DFT results

NiTa2O6 [P42/mnm, tetragonal] by PBEsol -> average volume per atom 11 Å³ per atom; vs experiment: volume = 11.33 Å³/atom (diffraction)
Al4PN3 [Pm-3m, cubic] by PET-OMAD-S (machine-learned potential) -> Voigt–Reuss–Hill shear modulus 137.6 GPa, polycrystalline Young's modulus (Hill) 331.4 GPa, highest zone-center phonon frequency of the computed cell 700.4 cm^-1, Poisson's ratio (Hill) 0.204, vL (polycrystal) 10.14 km s⁻¹, transverse wave speed cT in a polycrystalline solid 6.186 km s⁻¹